CuPt-ordered GaP₀.₅As₀.₅, (112̄0)-oriented surface, 7.8 Å thick film
functional: PW91
remark: doubtful: it includes the strain energy of another functional's geometry
surface energy per unit area: 0.66 J/m²

Sn2S3Se (R-3m)
functional: PBEsol
theoretical band gap Eg: 0.63 eV

silicon dioxide (SiO₂) (Pna2₁), (010)-oriented surface, 7.1 Å thick film
functional: HSE06@PBE
theoretical band gap Eg: 5.50 eV
measured: bulk SiO2 (phase not stated): band gap 9.0 eV (indirect)

ordered Zr₀.₅Ti₀.₅Se₂ (P2/m)
functional: r2SCAN
density of states within about 0.2 eV of the Fermi energy: 0.126 states/eV per atom

NiAs-type PtPb, (101̄0)-oriented surface, 7.5 Å thick film
functional: PBEsol
surface energy per unit area: 0.84 J/m²

MnP-type palladium monogermanide, (010)-oriented surface, 7.1 Å thick film
functional: LDA
theoretical band gap Eg: 0.00 eV

4H-elemental silver, (0001)-oriented surface, 16.4 Å thick film
functional: LDA
electron work function: 4.91 eV
measured: Ag (phase not stated): work function 4.3 eV (average of many determinations)

ordered Mg₀.₅Cd₀.₅S₀.₅Te₀.₅ (R3m), (112̄0)-oriented surface, 6.5 Å thick film
functional: RPBE+D3
remark: doubtful: it includes the strain energy of another functional's geometry
surface energy per unit area: 0.43 J/m²

ordered Ta₀.₅Nb₀.₅Co₃ (P4/mmm), Cu incorporated on the Co sublattice (next to 8 Co and 4 Ta), x_Cu = 16.7%
functional: PBE
remark: doubtful: the average over energy may be far from the value at the Fermi level itself, and can even change the other way
density of states within about 0.4 eV of the Fermi energy: 0.710 states/eV per atom

BeSnP₂ (I4̄2d), (110)-oriented surface, 3.8 Å thick film
functional: HSE06@PBE
ionisation energy: 5.82 eV

Bi₃SbS₂Te₄ (Cm)
functional: r²SCAN+D3(BJ)
cell parameter a: 20.27 Å
lattice parameter b: 4.242 Å
lattice parameter c: 7.344 Å
density ρ: 7.019 g/cm³
average nearest-neighbor distance: 2.935 Å
lattice angle β of the conventional cell: 97.44 deg

SnSi5 (Imm2), (010) surface, 5.9 Å film, hydrogen-capped
functional: HSE06@PBE
ionisation energy: 4.65 eV

PtSeTe (Cm)
functional: PBEsol
minimum interatomic distance: 2.540 Å

ordered In₀.₅Ga₀.₅Te (P4/mmm), neutral antisite Ga on the Te sublattice (next to 4 Ga and 2 In), 32-atom simulation cell
functional: PBEsol
density of states within about 0.4 eV of the Fermi energy: 0.370 states/eV per atom

In3GaTe2SeS (Cm)
functional: LDA
remark: doubtful: it includes the strain energy of another functional's geometry
enthalpy of formation: -0.39 eV/atom

anatase-type ZrO2 (I41/amd)
functional: PBE
theoretical band gap Eg: 3.90 eV
measured: ZrO2 (phase not stated): band gap 5.8 eV (gate oxide)

ordered In₀.₅Ga₀.₅Se₀.₅Te₀.₅ (R3m), nanosheet, 1-layer slab
functional: HSE06@PBE
theoretical band gap Eg: 1.08 eV

Tl₃Br₂I (P6̄m2)
functional: PBEsol
cell parameter a: 4.533 Å
lattice parameter c: 12.36 Å
density ρ: 6.793 g/cm³
average nearest-neighbor distance: 3.303 Å
minimum interatomic distance: 3.275 Å

Co2B (I4/mcm), (101) surface, 4.8 Å film
functional: PBEsol
average nearest-neighbor distance: 2.041 Å
separation of the film's two opposite outermost atomic planes: 3.490 Å
minimum interatomic distance: 2.013 Å

ordered Mg₀.₂₅Cd₀.₅Zn₀.₂₅S (P3m1), (112̄0)-oriented surface, 6.0 Å thick film
functional: PBEsol
conduction band minimum below the vacuum level: 3.73 eV

rock-salt ScN (Fm-3m)
functional: r2SCAN
cell volume per atom: 11.5 Å^3/atom
measured: volume 11.46 Å³/atom (diffraction)

cubic perovskite barium tin oxide, neutral vacancy on the Sn sublattice, 40-atom supercell, referenced to the pure elements
functional: PBEsol
E_form: 10.62 eV

ThTiB₄ (Cmmm), neutral vacancy on the Th sublattice, 24-atom supercell, referenced to the pure elements
functional: PBEsol
E_form: 6.16 eV

purple plague (AuAl2) (Fm-3m), (111) surface, 3.5 Å film
functional: PBEsol
remark: doubtful: the k-mesh, or the interpolation on it, may be too coarse
electron work function: 4.13 eV